Simulation summary

LaYS2 (R-3m); r2SCAN+rVV10; theoretical E_g 0.00 eV
TiCuAl4 (P3m1); PBEsol; theoretical E_g 0.00 eV
dehydroxylated pyrophyllite (Al2Si4O11) (P-1), +0.75% uniaxial strain along [010]; vdW-DF-C09; theoretical E_g 4.43 eV
Cd3Ga3Te2SeI3 (P31m); r2SCAN+D3(BJ); lowest zone-centre optic mode frequency (negative when imaginary) 33.65 cm-1
ordered Rb2S0.5Se0.5 (P4/mmm), -0.5% biaxial strain parallel to (001); vdW-DF-cx; lowest zone-centre optic mode frequency (negative when imaginary) 45.67 cm-1
zinc blende beryllia, -1.5% biaxial strain parallel to (001); PBEsol; volume per atom 6.8 Å³/atom; vs experiment: unstrained BeO (P63mc): volume = 6.90 Å³/atom (diffraction)
La3Ti3Al2C2 (Fmmm); PET-MAD-S 1.6 (machine-learned potential) (remark: doubtful: the cell and its end members may not have kept one structure); energy of mixing ΔE_mix (reference states: Ti3AlC and La3AlC, both in space group Pm-3m) 289.1 meV atom⁻¹
ordered Cs0.5Rb0.5Mg0.5Cd0.5P (Pmm2); r²SCAN; average high-frequency dielectric constant 6.486; isotropically averaged refractive index n(λ → ∞) 2.547
BeCdSSe (R3m); HSE06; volume per atom 21.0 Å³/atom
MgYRh4 (F-43m); PET-OMAD-S (machine-learned potential); formation energy per atom -0.52 eV per atom
Ti4AuZnC2 (P-6m2); PBEsol; lowest zone-centre optic mode frequency (negative when imaginary) 59.61 cm-1; ab-plane electron-phonon resistivity at room temperature 34.67 μΩ-cm; phonon-limited resistivity along the c axis at room temperature 111.7 μΩ-cm; EPC constant λ 0.471; electronic mean free path at room temperature 3.958 nm
NH4I (Imm2); r²SCAN (remark: without LO-TO splitting); highest phonon wavenumber at q = 0 (without LO–TO splitting) 3433 cm-1